| compound | symmetry | case | theory | remark | result | measured |
|---|---|---|---|---|---|---|
| beta-FeSO₄ | - | - | PBE+D3 | D3 may have made this false | lattice parameter a 8.749 Å; lattice constant b 6.784 Å; lattice constant c 4.825 Å | a = 8.704, b = 6.801, c = 4.787 Å (293 K, diffraction, on the paper's own axes) |
| CuFeSe₂ | P4̄2m, No. 111 | at the r²SCAN equilibrium geometry | CAM-B3LYP | - | computed electronic band gap 4.05 eV | - |